Calculated properties

Fe (elemental iron) in Fm-3m, cubic by PET-OMat-S (machine-learned potential) => V/N 10.3 Å3/atom; vs expt.: volume 11.58 Å³/atom (diffraction)
Bi3Ni2O7 in Cmc21, orthorhombic by PBE+U => max. atomic spin moment m_s 1.750 μB
In2Sb2Se3Te3 in R3m, rhombohedral by PBE+D3(BJ) => formation energy per atom -0.30 eV atom⁻¹
ordered Ge0.5Si0.5C in P3m1, trigonal, lattice parameters set to SnSiC2 values by PBEsol => mean nearest-neighbor separation 2.017 Å, mean distance d_avg of the 4 nearest atoms from the Ge site 2.065 Å
delta-SnAu by r²SCAN => frequency of the lowest Γ-point optical mode (negative values denote imaginary frequencies) 49.05 cm⁻¹
Ir6LaLuB4 in P6/mmm, hexagonal, -3% [0001] uniaxial strain by PET-OMat-S (machine-learned potential) => strain-induced change in total energy 5.814 meV atom⁻¹, longitudinal stress in uniaxial tension (+) or compression (−) -4.487 GPa
NbTaAgLiO6 in R3, rhombohedral by PBEsol => V/N 11.4 Å3/atom
ordered Na0.75Li0.25Br in P-43m, cubic by PW91 (remark: without LO-TO splitting) => maximum zone-center phonon frequency (no LO-TO splitting) 273 cm⁻¹
Be4HgTe5 in I-4, tetragonal by vdW-DF-cx => harmonic mean of the directional hole effective masses 0.285 m_0
CdSnS2 in P4mm, tetragonal, P = 1.5 GPa by rSCAN (remark: doubtful) => density of states within about 0.2 eV of the Fermi energy 0.122 states/eV per atom
ordered NiGe0.125Si0.875 in Cm, monoclinic by PET-OMAD-S (machine-learned potential) => V/N 12.0 Å3/atom
Re2Sn2SeTe7 in P3m1, trigonal by PBEsol (remark: doubtful) => max. atomic spin moment m_s 0.001 μB